formula, symmetry, case, functional, remark, result, measured
tetragonal GaAuS2, #122, -, TASK, -, me* 0.14 m_e, -
MgCdGe2As4, P1, -, SevenNet-l3i5+D3(BJ) (machine-learned potential), -, ω_max(Γ) of the simulation cell 289.8 cm⁻¹; ΔE relative to the I-4 configuration -0.655 meV/atom, -
anosovite-type tantalum(V) nitride, -, "ε_[001] = -3%, uniaxial", PBEsol, -, me* 0.41 m_e, -
ZrB12, Fm-3m, -, HSE06, without LO-TO splitting, maximum zone-center phonon frequency (no LO-TO splitting) 1126 cm⁻¹, "highest zone-centre phonon = 1090 cm⁻¹ (single crystal, polarised Raman scattering)"